PBE+D3(BJ) run on HgTe [F-43m], at 4 GPa finished: volume = 32.9 Å³/atom; vs experiment: HgTe (F-43m) at ambient pressure: volume 34.01 Å³/atom (diffraction)